Calculated properties

According to PBE, HfSiGeO6 [P2, monoclinic] has a mean atomic volume of 18.4 Å³/atom.

At the rVV10 level, HfVP2 [Imm2] shows a mean atomic volume of 16.2 Å³/atom.

According to PBE, Ge4Sn [I-4m2, tetragonal] has a mean atomic volume of 26.3 Å³/atom.

At the PBE level, Zn4HfSiO8 [I-4] shows a mean atomic volume of 12.9 Å³/atom.

According to PET-MAD-S 1.6 (machine-learned potential), La8Te [P-62m, hexagonal] has a mean atomic volume of 35.6 Å³/atom.

At the PBE level, ferroselite (iron diselenide) shows a mean atomic volume of 16.7 Å³/atom. Measurements on it find a volume of 16.51 Å³/atom (148 K, diffraction).

According to r2SCAN+D3(BJ), Pt3TeSe5 [P3m1, trigonal] (+2.4% (0001) biaxial strain) has a mean atomic volume of 21.4 Å³/atom.

At the rigid-ion Morse (force field) level, SnO2 [P6422] shows a mean atomic volume of 24.0 Å³/atom. Experimentally, SnO2 (P42/mnm) has a volume of 11.91 Å³/atom (diffraction).

At the vdW-DF-cx level, AgNiAsCl [R3m] shows a mean atomic volume of 17.7 Å³/atom.

According to PBEsol, CdHgSeTe [R3m] (-1% uniaxial strain along [0001]) has a mean atomic volume of 31.4 Å³/atom.

According to PBE, ScZr2TaO8 [I-4, tetragonal] has a mean atomic volume of 11.4 Å³/atom.

According to PBEsol, Ca2SiN2Cl2 [C2/m, monoclinic] (P = 2 GPa) has a mean atomic volume of 18.5 Å³/atom.

According to PET-MAD-S 1.6 (machine-learned potential), Pb3SSe2 [Immm, orthorhombic] has a mean atomic volume of 28.6 Å³/atom.

At the CHGNet 0.3.0+D3(BJ) (machine-learned potential) level, InB3P4 [P-43m, cubic] (ε_[111] = +0.8%, uniaxial) shows a mean atomic volume of 14.0 Å³/atom.

At the PBE level, Ca2WN2 [C2/m, monoclinic] shows a mean atomic volume of 16.8 Å³/atom.

According to PBE+D3, AlBNAs [P-6m2, hexagonal] has a mean atomic volume of 15.7 Å³/atom.